DFT results

Compound; Space group; Case; Method; Remark; Result; observed
PbRhF₆; R3̄, no. 148; -; SevenNet-l3i5 (machine-learned potential); -; formation energy -1.9 eV per atom; -
TiIr₂Ni; I4̄m2, no. 119; -; PBEsol+DMFT; -; "largest lasting moment of a d shell in the paramagnet 0.099 μB; largest instantaneous moment of a d shell 1.573 μB; mass enhancement of the quasiparticles 1.137"; -
Pb₂ErNbO₆; Fm3̄m, no. 225; -; r2SCAN; -; "density of states within about 0.2 eV of the Fermi level 0.814 states/eV per atom; spin polarisation near the Fermi level -99.80 %; largest spin moment on one atom 2.900 μB"; -
MnRuP; P-62m; -; PBEsol; not the ground state; lowest optical phonon at the zone centre (negative if imaginary) 107.9 cm⁻¹; -
delafossite InAgO₂; R3̄m, no. 166; -; SCAN+rVV10; -; electron effective mass 0.31 electron masses; -
TiTaCo₄Pt₂; Pmm2, no. 25; -; PBEsol; -; "shear modulus (Hill average) 130.1 GPa; Young's modulus (Hill average) 332.2 GPa; Poisson's ratio (Hill average) 0.276; longitudinal speed of sound in a polycrystal 5.492 km/s; transverse speed of sound in a polycrystal 3.053 km/s; elastic Debye temperature 433.8 K"; -
CdHgSeTe; Pmm2, no. 25; (010) in-plane biaxial strain of +3%; r2SCAN; -; volume 33 Å³ per atom; -
PtCu₃Al₄; Im3̄m, no. 229; -; LDA; -; volume 13 Å³ per atom; -
Cu₂MnSiS₃Se; Cm, no. 8; -; r2SCAN; -; magnetic moment 0.6 μB per atom; -
ordered Ga₀.₇₅Al₀.₂₅N; Cm, no. 8; -; LAK; -; volume 11 Å³ per atom; -
CaAg2CuF8; I-4; -; PBEsol; -; volume 13 Å³ per atom; -
Rh3P2; P-4m2; -; PBEsol+DMFT; -; "largest lasting moment of a d shell in the paramagnet 0.049 μB; largest instantaneous moment of a d shell 1.178 μB; mass enhancement of the quasiparticles 1.088"; -
Cs3RhCl6; R-3; -; PBEsol; -; electron effective mass 1.11 electron masses; -
FeIr₃; I4/mmm, no. 139; -; r2SCAN+rVV10; -; magnetic moment 0.9 μB per atom; -
elemental bromine; Cmce, no. 64; -; LDA; -; volume 27 Å³ per atom; volume 31.89 Å³/atom (5 K, diffraction)
FePd6Sb; P4/mmm; -1.5% biaxial strain in the (001) plane; SevenNet-0 (machine-learned potential); -; "energy relative to the unstrained cell 3.386 meV/atom; mean in-plane stress, positive in tension -2.413 GPa"; -
NiPdZn₁₀; Imm2, no. 44; +1.5% strain applied along the [010] axis; PBEsol; -; volume 13 Å³ per atom; -
β-titanium; -; -; LDA; -; "density of states within about 0.2 eV of the Fermi level 2.020 states/eV per atom; mean Fermi velocity 3.230 10⁵ m/s"; -
ScCo2Sn; P4/mmm; P4/mmm order with 33% unlike pairs; MACE-MPA-0 (machine-learned potential); -; volume 15 Å³ per atom; ScCo2Sn (Fm-3m): volume 14.81 Å³/atom (diffraction)
AgAu₃Hg₄S₄; P1̄, no. 2; -; SCAN; -; computed band gap 1.3 eV; -
WAg₃; Pm3̄m, no. 221; -; rev-vdW-DF2; -; "density of states within about 0.2 eV of the Fermi level 2.122 states/eV per atom; mean Fermi velocity 1.811 10⁵ m/s"; -
Sc₃SnC₂; P6₃/mmc, no. 194; -; rMS-RPBEl; -; volume 17 Å³ per atom; -
V₂Fe₂PtNi₃; I4mm, no. 107; -; r2SCAN; -; bulk modulus 203 GPa; -
Y₃BiO₆; R3̄, no. 148; -; r2SCAN; -; "elastic constant C33 201.2 GPa; elastic constant C44 55.77 GPa; Poisson's ratio (Hill average) 0.325; longitudinal speed of sound in a polycrystal 5.955 km/s; transverse speed of sound in a polycrystal 3.033 km/s; elastic Debye temperature 405.3 K"; -
InGa₆P₅As₂; R3m, no. 160; -; TASK; -; computed band gap 1.3 eV; -
Zr5Ge3; P63/mcm; at 12 GPa; r2SCAN; -; volume 18 Å³ per atom; -
V₂Ta₃Nb₂C₇; R3m, no. 160; +1.6% strain applied along the [0001] axis; r2SCAN; -; volume 11 Å³ per atom; -
Mo₄PtNi; P2/m, no. 10; -; HSE06; doubtful: it includes the strain energy of another functional's geometry; formation energy 0.1 eV per atom; -
SrYKSe₃; Cmcm, no. 63; -; r2SCAN; -; electron effective mass 0.63 electron masses; -
ZnAl₃AsTe₄; P1, no. 1; -; r2SCAN; -; computed smallest direct gap 2.178 eV; -
MnCoCdSi; P4mm, no. 99; -; revTPSS; -; magnetic moment 0.6 μB per atom; -
Ti₃Ta₂AlC₂; P3m1, no. 156; -; PBEsol; without LO-TO splitting; highest zone-center phonon 679 cm⁻¹; -